Calculated properties

formula & functional & V/N [Å3/atom] & lab value \\
\hline
fcc Pd & LDA & 14.2 & volume = 14.75 Å³/atom (diffraction) \\